Simulation summary

When tetragonal PbBa4TeSe4 (No. 87) is calculated with r2SCAN, the theoretical E_gap is 2.2 eV.
We ran PBEsol+D3(BJ) on Ag2CdSiS4 (Pmn21) (+1.2% shear strain between [010] and [100]) and found that its theoretical E_gap is 1.3 eV. Experimentally, unstrained Ag2CdSiS4 (Pmn21) has a band gap of 2.56 eV (powder, diffuse reflectance).
When tetragonal LaSeO (No. 139) is calculated with PBEsol0, the theoretical E_gap is 2.8 eV.
We ran DD-PBE0 on cubic WYBaNaO6 (No. 216) and found that its theoretical E_gap is 4.3 eV.